According to DFT (PBEsol), monoclinic HgZn4S3Se2 [Cm, No. 8] (-2% biaxial strain parallel to (0001)) has a mean atomic volume of 21.0 Å³ per atom. At the LAK level, W2C [P-31m] (+2.4% biaxial strain in the (10-10) plane) shows a mean atomic volume of 13.0 Å³ per atom. At the DFT (PBEsol) level, rhombohedral CuBiTe2 [R-3m, No. 166] (P = 1.5 GPa) shows a mean atomic volume of 25.1 Å³ per atom. According to DFT (PBEsol), Ga2O3 [P3121] has a mean atomic volume of 13.3 Å³ per atom. When Ga2O3 (C2/m) is measured, the volume is 10.44 Å³/atom (273 K, diffraction). According to DFT-LDA, SrAgAs [P63/mmc] has a mean atomic volume of 23.3 Å³ per atom. Experimentally, it has a volume of 24.55 Å³/atom (diffraction). At the DFT (PBE) level, monoclinic AuCuSnBi [P2/m, No. 10] shows a mean atomic volume of 22.9 Å³ per atom. According to DFT (PBE), orthorhombic Ga6P5As [Pmm2, No. 25] has a mean atomic volume of 21.3 Å³ per atom. According to DFT (PBEsol), monoclinic HfGeSi4N8 [Pm, No. 6] (+2.4% biaxial strain parallel to (001)) has a mean atomic volume of 12.1 Å³ per atom. According to DFT-LDA, Sn2Ge5Si [Fmm2] has a mean atomic volume of 24.9 Å³ per atom. At the PET-OMat-S (machine-learned potential) level, CsCl-type TaW shows a mean atomic volume of 17.1 Å³ per atom. At the RPBE level, tetragonal Hg2TiSe4 [I-4, No. 82] shows a mean atomic volume of 31.6 Å³ per atom. According to DFT (PBEsol), orthorhombic PdCoSi [Amm2, No. 38] has a mean atomic volume of 12.6 Å³ per atom. At the PET-OMat-S (machine-learned potential) level, TaSb2BiO10 [Amm2] shows a mean atomic volume of 17.8 Å³ per atom. According to r2SCAN meta-GGA, Na2TaNbSe6 [R3] has a mean atomic volume of 24.8 Å³ per atom. At the GFN1-xTB (tight binding) level, monoclinic Si4C [Cm, No. 8] (+1% biaxial strain parallel to (0001)) shows a mean atomic volume of 17.7 Å³ per atom. At the GFN1-xTB (tight binding) level, rhombohedral Pb4SSe3 [R-3m, No. 166] shows a mean atomic volume of 25.2 Å³ per atom. At the DFT (PBE) level, BaSrTi2O6 [Fm-3m] (-2% uniaxial strain along [001]) shows a mean atomic volume of 12.6 Å³ per atom. At the DFT (PBEsol) level, RbYCdN2 [P222] shows a mean atomic volume of 24.1 Å³ per atom. According to DFT (PBE), tetragonal Mn3Fe2Ni5 [P4/mmm, No. 123] has a mean atomic volume of 12.1 Å³ per atom. At the SevenNet-0 (machine-learned potential) level, cubic BaSrRu2O6 [Fm-3m, No. 225] (-1% biaxial strain parallel to (111)) shows a mean atomic volume of 12.9 Å³ per atom. At the PET-OMat-S (machine-learned potential) level, monoclinic KHAs2O6 [P2_1/c, No. 14] (+1.2% biaxial strain parallel to (100)) shows a mean atomic volume of 14.3 Å³ per atom. When unstrained KHAs2O6 (P21/c) is measured, the volume is 13.29 Å³/atom (293 K, diffraction). At the RPBE level, W2MoO9 [Cmmm] (at 2.5 GPa) shows a mean atomic volume of 15.2 Å³ per atom. At the DFT-LDA level, Mg4GeBr4 [P-43m] shows a mean atomic volume of 28.1 Å³ per atom. According to DFT (PBE), tetragonal Ti3Ta2Al11 [P4mm, No. 99] has a mean atomic volume of 16.0 Å³ per atom.